HSE06@PBE predicts that KSrCO3F in No. 187 (keeping the KCaCO3F lattice) has a calculated band gap of 6.33 eV. In the lab, unstrained KSrCO3F (P-6m2) shows an optical gap of 6.36 eV (single crystal, UV transmission cut-off wavelength).
PET-OMat-S (machine-learned potential) predicts that Cd5Zn3SSe7 in R3m (-2.4% biaxial strain in the (0001) plane) has an energy relative to the unstrained cell of 8.669 meV/atom and a mean in-plane stress, positive in tension of -2.196 GPa.
rSCAN gives VTaNbC3 in No. 164 (P-3m1 atomic arrangement with 33% mixed pairs) a density of states within about 0.4 eV of the Fermi level of 0.396 states/eV per atom.
DFT (PBE) gives LaRu3Si2 in No. 191 (-3% uniaxial strain parallel to [0001]) a calculated band gap of 0.00 eV. Experimentally, unstrained LaRu3Si2 (phase not stated) has a band gap of 0 eV (a metal, no gap).
MACE-MPA-0 (machine-learned potential) gives Zr3Si3N8 in No. 174 a bulk modulus of 101 GPa.
revPBE predicts that baddeleyite-type titanium dioxide (remark: doubtful) has a hole mass (harmonic mean over directions) of 2.618 m_e. Measurements on TiO2 (anatase, I41/amd) find a hole mass of 0.8 m_e.
PBE+D3(BJ) gives Ga4TeSeS2 in P3m1 (-1.6% biaxial strain in the (0001) plane) a volume of 23.9 Å³ per atom.
DFT (PBE) gives NbOTe in Cmmm a density of states within about 0.2 eV of the Fermi level of 0.712 states/eV per atom.
DFT (PBE) predicts that cubic perovskite strontium cobaltite in No. 221 (-3% (001) biaxial strain, out-of-plane dimension fixed) has a net magnetic moment of 0.50 μB per atom. When SrCoO3 (Pm-3m) is measured, the net moment is 0.5 μB/atom (on a bulk sample).
HSE06@PBE gives a two-dimensional (2D) nanosheet of BiInSe3 (biaxially strained in plane by +0.8%) (remark: doubtful) an ionization potential of 6.55 eV.
DFT (PBE) gives Hf2RuNi in No. 123 a volume of 16.6 Å³ per atom.
BLYP gives La2PtZn in P4/mmm a calculated band gap of 0.00 eV.
TPSS predicts that TiTaNbN3 in No. 25 has a density of states within about 0.4 eV of the Fermi level of 0.432 states/eV per atom.
DFT (PBEsol) predicts that ordered Ba0.5Sr0.5ZrO3 in No. 38 (remark: doubtful) has a hole mass (harmonic mean over directions) of 1.312 m_e.
optB88-vdW predicts that PdNiZn2 in No. 47 has a volume of 13.4 Å³ per atom.
DFT-LDA predicts that TiTaSi4 in No. 38 has a density of states within about 0.2 eV of the Fermi level of 0.422 states/eV per atom.